r²SCAN run on MgNb2O4 (Pmma) finished: volume = 11 Å3/atom
r²SCAN run on RbBO2 (Fd-3m) finished: volume = 11 Å3/atom [experiment: RbBO2 (R-3c): volume = 16.12 Å³/atom (293 K, diffraction)]
r²SCAN run on Li3SrCuN2 (Imma) finished: volume = 14 Å3/atom
r²SCAN run on Pb3OF4 (Imm2) finished: volume = 19 Å3/atom
r²SCAN run on Ag3Sn (Pm-3m) finished: volume = 19 Å3/atom [experiment: Ag3Sn (Pmmn): volume = 18.49 Å³/atom (diffraction)]
HSE run on K2LuScS4 (P-3m1) finished: volume = 24 Å3/atom
r²SCAN run on Li3BaCu2Si2 (R-3m) finished: volume = 19 Å3/atom
r2SCAN+rVV10 run on ThReAl (Imma) finished: volume = 20 Å3/atom